OFR2 predicts that intermetallic Ir<sub>7</sub>Rh [Fm-3m] has a formation enthalpy of 0.0 eV atom⁻¹.
PBEsol predicts that magnesium titanium oxide (MgTiO<sub>3</sub>) [Cmcm] has a formation enthalpy of -2.9 eV atom⁻¹. Measurements on MgTiO3 (R-3) find a formation enthalpy of -1570 kJ/mol, or -3.26 eV/atom (298 K, Kubaschewski's thermochemical tables).
r2SCAN gives intermetallic MnFe<sub>2</sub>Ni [R-3m] a formation enthalpy of 0.1 eV atom⁻¹.
MACE-MPA-0 (machine-learned potential) gives scandium indium aluminum nitride (ScIn<sub>2</sub>AlN<sub>4</sub>) [R3m] a formation enthalpy of -0.6 eV atom⁻¹.
r2SCAN+rVV10 gives sodium indium chloride (NaIn<sub>2</sub>Cl<sub>3</sub>) [Immm] a formation enthalpy of -1.3 eV atom⁻¹.
r2SCAN gives Ca<sub>2</sub>Co<sub>4</sub>Si<sub>2</sub>GeSb [Amm2] a formation enthalpy of -0.4 eV atom⁻¹.
PBEsol predicts that thallium palladium mercury fluoride (Tl<sub>2</sub>PdHgF<sub>6</sub>) [C2/m] has a formation enthalpy of -1.5 eV atom⁻¹.
r2SCAN+SOC gives intermetallic V<sub>3</sub>Cu<sub>4</sub> [P6/mmm] a formation enthalpy of 0.2 eV atom⁻¹.
LDA gives Hf4P [Pm-3m] a formation enthalpy of -0.2 eV atom⁻¹.
N12 predicts that Ga<sub>5</sub>P<sub>4</sub>Sb [I-4m2] has a formation enthalpy of -0.3 eV atom⁻¹.
PET-OMAD-S (machine-learned potential) predicts that C<sub>2</sub>H<sub>3</sub>HgClN [P2<sub>1</sub>/m] (remark: doubtful: it includes the strain energy of another functional's geometry) has a formation enthalpy of 0.0 eV atom⁻¹.
LDA gives KIBr<sub>2</sub> [P6<sub>3</sub>/mmc] a formation enthalpy of -1.3 eV atom⁻¹.
SevenNet-l3i5 (machine-learned potential) gives AgZnAsO4 [I-4] a formation enthalpy of -1.1 eV atom⁻¹.
PBEsol gives Ca<sub>4</sub>La<sub>2</sub>AlInO<sub>2</sub> [I4/mmm] a formation enthalpy of -1.4 eV atom⁻¹.
PBEsol gives copper hafnium phosphide (Cu<sub>2</sub>HfP<sub>2</sub>) [P-3m1] a formation enthalpy of -0.7 eV atom⁻¹.
SevenNet-l3i5 (machine-learned potential) predicts that AlGa<sub>2</sub>BSb<sub>3</sub>As [Pm] has a formation enthalpy of 0.0 eV atom⁻¹.
r2SCAN gives BaSn2S3 [P-3m1] a formation enthalpy of -1.0 eV atom⁻¹.
r2SCAN gives SnPb3CGe3 [P3m1] a formation enthalpy of 0.6 eV atom⁻¹.
r2SCAN predicts that TaV<sub>2</sub>CN<sub>2</sub> [Cm] has a formation enthalpy of -0.9 eV atom⁻¹.
r2SCAN predicts that aluminum tantalum niobium oxide (Al<sub>2</sub>TaNbO<sub>8</sub>) [Imm2] has a formation enthalpy of -3.1 eV atom⁻¹.
r2SCAN gives intermetallic SrCuGa<sub>2</sub>Sn [Imm2] a formation enthalpy of -0.4 eV atom⁻¹.
SOGGA gives Sc2SeP [R-3m] a formation enthalpy of -1.7 eV atom⁻¹.
optB86b-vdW predicts that Sn<sub>2</sub>AsSe [R-3m] has a formation enthalpy of -0.3 eV atom⁻¹.
SOGGA gives intermetallic Sc<sub>2</sub>NiAg [P4/mmm] a formation enthalpy of -0.4 eV atom⁻¹.
MACE-MPA-0 (machine-learned potential) gives delafossite YCuO2 [R-3m] a formation enthalpy of -2.5 eV atom⁻¹.
HSE06 predicts that GaAl<sub>3</sub>PAs<sub>3</sub> [Cm] has a formation enthalpy of -0.6 eV atom⁻¹.
LDA gives intermetallic MgTiRhGa [F-43m] a formation enthalpy of -0.6 eV atom⁻¹.
optB86b-vdW gives intermetallic NbNiCu<sub>2</sub> [Pmmn] a formation enthalpy of 0.0 eV atom⁻¹.
SG4 predicts that barium iridium boride (BaIr<sub>3</sub>B<sub>2</sub>) [P6/mmm] has a formation enthalpy of -0.4 eV atom⁻¹.
LDA predicts that titanium nickel silicide (TiNiSi<sub>4</sub>) [R-3m] (remark: doubtful: it includes the strain energy of another functional's geometry) has a formation enthalpy of -0.4 eV atom⁻¹.
r2SCAN gives UCdNAs [R-3m] (remark: doubtful) a formation enthalpy of -1.0 eV atom⁻¹.
r2SCAN predicts that intermetallic Y<sub>4</sub>Cu<sub>3</sub>AgSn<sub>2</sub> [Cm] has a formation enthalpy of -0.5 eV atom⁻¹.